{"formula": "Ru5Pt3Ag2", "sg": "Cmmm", "case": "uniaxial ε_[100] = +3%, ε_⊥ = 0", "xc": "CHGNet 0.3.0 (machine-learned potential)", "energy difference ΔE with respect to the unstrained lattice [meV/atom]": 8.992, "axial stress under uniaxial loading (tensile positive) [GPa]": 6.131}
{"formula": "Li2CdSiO4", "sg": "C222_1", "case": "uniaxially strained by +1.5% along [001]", "xc": "PBEsol", "m_e* [mₑ]": 0.47}
{"formula": "CrSe2 (chromium diselenide)", "sg": "P6_3/mmc", "case": "+2% biaxial strain parallel to (0001), zero out-of-plane strain", "expt.": "CrSe2 (1H (trigonal prismatic) monolayer, P63/mmc): band gap 0.75 eV (monolayer, film, nanostructure, scanning tunneling spectroscopy)", "xc": "PBE0", "computed minimum vertical band gap [eV]": 1.770}
{"formula": "Pb7S6Se", "sg": "C2/m", "xc": "PBE", "computed minimum vertical band gap [eV]": 0.484}
{"formula": "Ba2TiMnSb4", "sg": "I-4m2", "case": "+1.5% shear deformation between [110] and [001]", "xc": "PBEsol", "remark": "doubtful", "average DOS within approximately ±0.2 eV of the Fermi level [states/eV per atom]": 0.522, "spin polarization ratio near the Fermi energy [%]": -77.85, "maximum atom-resolved spin moment [μB]": 3.567, "energy difference ΔE with respect to the unstrained lattice [meV/atom]": 0.590, "τ_shear [GPa]": 0.429}
{"formula": "Sn4ZrSe10", "sg": "P-3m1", "case": "with the lattice vectors of Sn4GeSe10", "xc": "LDA", "remark": "doubtful: the gap is so narrow that the bands may be crossed or inverted", "computed E_g [eV]": 0.09}
{"formula": "CuTe2I", "sg": "P2_1/c", "expt.": "optical gap 1.2 eV (single crystal, 298 K, spectral reflectance)", "xc": "LDA", "computed minimum vertical band gap [eV]": 0.722}
{"formula": "ordered SnS0.25Se0.25Te0.5", "sg": "C2/m", "xc": "SevenNet-0 (machine-learned potential)", "bulk modulus [GPa]": 39}
{"formula": "rammelsbergite (NiAs2)", "sg": "Pnnm", "expt.": "volume 16.29 Å³/atom (diffraction)", "xc": "PBEsol", "average volume per atom [Å³/atom]": 16.0}
{"formula": "Hf2PtNiGe2", "sg": "P-4m2", "case": "+1% biaxial strain in the (001) plane", "xc": "PET-MAD-S 1.6 (machine-learned potential)", "lowest optical phonon frequency at Γ (imaginary shown as negative) [cm⁻¹]": 95.24}
{"formula": "Ta3VO10", "sg": "Pm", "case": "uniaxially strained by +1% along [100]", "xc": "PBE", "energy difference ΔE with respect to the unstrained lattice [meV/atom]": 0.722, "axial stress under uniaxial loading (tensile positive) [GPa]": 1.895}
{"formula": "Hf5CN4", "sg": "R-3m", "xc": "PET-OMAD-S (machine-learned potential)", "ΔE_f [eV atom⁻¹]": -1.79}